First-principles data

Task: estimate the v2-sregTM result for WCo3 [Pm-3n] (spins ferromagnetic).
Answer: magnetization M 0.7 Bohr magnetons per atom

Task: estimate the r²SCAN result for tetragonal La2NiO4 [I4/mmm, No. 139] (+2% biaxial strain in the (001) plane).
Answer: largest atomic spin magnetic moment 1.670 Bohr magnetons, strain energy Es 7.546 meV atom⁻¹ and average in-plane stress (σxx + σyy)/2 (tensile > 0) 4.728 GPa
Measurements on unstrained La2NiO4 (phase not stated) find an ordered moment of 1.68 μB (for Ni, neutron diffraction).

Task: estimate the r²SCAN+rVV10 result for monoclinic IrI3 [C2/m, No. 12].
Answer: GH 13.65 GPa, modulus of elasticity (Hill average) 34.34 GPa and ν_VRH 0.258

Q: What does LDA give for r-BN [R3m] (at 4.5 GPa) (remark: doubtful)?
A: The hole conductivity effective mass (directional harmonic mean) is 0.871 mₑ.

Q: What does PBEsol give for post-perovskite Fe2O3 [Cmcm, No. 63] (-2.4% biaxial strain in the (001) plane, other dimensions held)?
A: The DOS near EF (about ±0.2 eV) is 0.781 states/eV per atom, the spin polarization near EF is -76.66 % and the largest atomic spin magnetic moment is 3.683 Bohr magnetons.
Experiment gives unstrained Fe2O3 (R-3c) an ordered moment of 4.22 μB (powder, for Fe, neutron diffraction).

Q: What does PBEsol give for tetragonal HfCdGa2 [P4/mmm, No. 123]?
A: The single-crystal elastic constant C13 is 72.05 GPa, the single-crystal elastic constant C33 is 189.1 GPa, the single-crystal elastic constant C44 is 48.69 GPa, the ν_VRH is 0.292, the longitudinal acoustic velocity (polycrystalline average) is 4.197 km/s and the transverse elastic wave velocity in the polycrystal is 2.274 km/s.

Task: estimate the HSE06+BSE result for BaMgAg2Ta2O8 [P-3].
Answer: Eb (lowest direct exciton) 0.670 eV and n(589 nm) with excitonic effects 2.081

Q: What does PBEsol give for tetragonal CaAuP [I-4m2, No. 119]?
A: The V/N is 21 Å3/atom.
In the lab, CaAuP (P63/mmc) shows a volume of 20.47 Å³/atom (diffraction).

Q: What does GAM give for HfFe4Zr [F-43m]?
A: The DOS near EF (about ±0.2 eV) is 0.552 states/eV per atom, the spin polarization near EF is 0.13 % and the largest atomic spin magnetic moment is 2.208 Bohr magnetons.

Task: estimate the r²SCAN result for trigonal ordered Sn2ZnSe2.5Te0.5 [P3m1, No. 156].
Answer: V/N 34 Å3/atom

Q: What does PBEsol give for tetragonal TaWB [P4/mbm, No. 127]?
A: The V/N is 13 Å3/atom.

Task: estimate the HSE06 result for trigonal ordered Mg0.5Cd0.25Zn0.25S [P3m1, No. 156] (-1.2% biaxial strain in the (0001) plane).
Answer: calculated direct band gap 3.004 eV, hole conductivity effective mass (directional harmonic mean) 0.671 mₑ, strain energy Es 2.502 meV atom⁻¹ and average in-plane stress (σxx + σyy)/2 (tensile > 0) -1.371 GPa

Task: estimate the SevenNet-0 (machine-learned potential) result for tetragonal RuCo2NiAl4 [P4/mmm, No. 123] (-1.2% biaxial strain in the (100) plane).
Answer: V/N 12 Å3/atom

Task: estimate the r²SCAN result for orthorhombic RuGe3O8 [Immm, No. 71] (on the lattice of RuIr3O8).
Answer: largest atomic spin magnetic moment 1.506 Bohr magnetons

Task: estimate the HISS result for tetragonal NbGe2 [I4/mmm, No. 139] (+1.5% biaxial strain in the (001) plane).
Answer: V/N 16 Å3/atom

Task: estimate the optB88-vdW result for montroydite (HgO) [Pnma, No. 62] (-0.8% uniaxial strain along [010]).
Answer: calculated direct band gap 1.507 eV

Task: estimate the HSE06 result for YLuAl2O6 [P4/mmm].
Answer: calculated energy gap 4.5 eV

Q: What does r²SCAN-L give for Ti2PtSe6 [C2/m]?
A: The DOS near EF (about ±0.2 eV) is 0.119 states/eV per atom.

Task: estimate the r²SCAN result for orthorhombic CuZnGa2 [Cmcm, No. 63] (-2% biaxial strain in the (010) plane).
Answer: maximum first-shell Cu–neighbour separation r_max 2.661 angstrom and lattice strain perpendicular to the (010) planes 1.439 %

Task: estimate the r²SCAN result for tetragonal MnCo3Pt2Ni2 [P-4m2, No. 115] (at 4 GPa).
Answer: V/N 12 Å3/atom

Task: estimate the r²SCAN result for tetragonal PtPd2Tl [P4/mmm, No. 123] (+1.6% biaxial strain in the (001) plane).
Answer: calculated energy gap 0.0 eV

Q: What does GLLB-SC give for a 2D slab of ordered SnSe0.75Te0.25 (+0.75% biaxial strain in its plane)?
A: The hole conductivity effective mass (directional harmonic mean) is 0.239 mₑ.

Task: estimate the rVV10 result for Ta2SnS6 [P1] (Cm order).
Answer: mass density 5.212 g cm⁻³ and mean distance to the closest neighbouring atom 2.405 angstrom

Task: estimate the HSE06 result for TaCoNiAl5 [Pmm2].
Answer: calculated energy gap 0.0 eV